DFT results

Compound  Symmetry  System  Method  Remark  Result  lab value
rock salt ZnO  -  -0.5% axial strain in the [001] direction  HSE06  -  theoretical band gap 2.69 eV  unstrained ZnO (phase not stated): band gap = 3.2 eV (near room temperature)
Bi3ScSe6  R3m  -  PET-OMat-S+D3(BJ) (machine-learned potential)  -  elastic constant C44 15.82 GPa; Poisson's ratio (Hill average) 0.291  -
AgAlS2  P-4m2  at 1.5 GPa  LDA  -  volume 19.8 Å³ per atom  AgAlS2 (P3m1) at ambient pressure: volume = 18.14 Å³/atom (diffraction)
Ca2GeAl  Cmcm  -  HSE12s  -  theoretical band gap 0.00 eV  -
ordered CdS0.75Se0.25  I4/mmm  -1% axial strain in the [100] direction  LDA  -  density of states within about 0.2 eV of the Fermi level 0.205 states/eV per atom  -
BaNiBiO6  P312  -  TM  -  magnetic moment 0.11 μB per atom  -
Zr3S4Te2  P3m1  -  LDA (VWN)  -  density of states within about 0.2 eV of the Fermi level 0.271 states/eV per atom  -
Ru4TaTi3  P4/mmm  -  r2SCAN  -  theoretical band gap 0.00 eV  -
RhPdCa2  Fm-3m  -  PBEsol  without LO-TO splitting  highest zone-center phonon 221 cm⁻¹  -
MoV4C4  I4/m  -  HSE06  -  formation energy -0.58 eV per atom  -
Ga3CuNi2  P-3m1  -  mBEEF  -  theoretical band gap 0.00 eV  -
Cd2BeTe3  Cc  -  PBEsol  -  mean electronic relative permittivity 8.549; long-wavelength refractive index (mean over directions) 2.924  -
MgRbSbCl6  P312  -  PBEsol  -  static dielectric constant 8.6  -
Ca3SeC3  Cmmm  +0.5% uniaxial strain along [010]  PBEsol  -  lowest optical phonon at the zone centre (negative if imaginary) 47.36 cm⁻¹  -
InNi3  P63/mmc  -1.6% axial strain in the [1-100] direction  r2SCAN  -  lowest optical phonon at the zone centre (negative if imaginary) 84.55 cm⁻¹  -
ordered In0.6Al0.4As  R3m  +3% axial strain in the [0001] direction  r2SCAN  -  lattice constant a 4.169 Å; lattice constant c 53.06 Å; density 4.822 g/cm³; mean distance to the nearest neighbour 2.559 Å; shortest distance from Al to its first shell of neighbours 2.486 Å; longest distance from Al to its first shell of neighbours 2.536 Å  -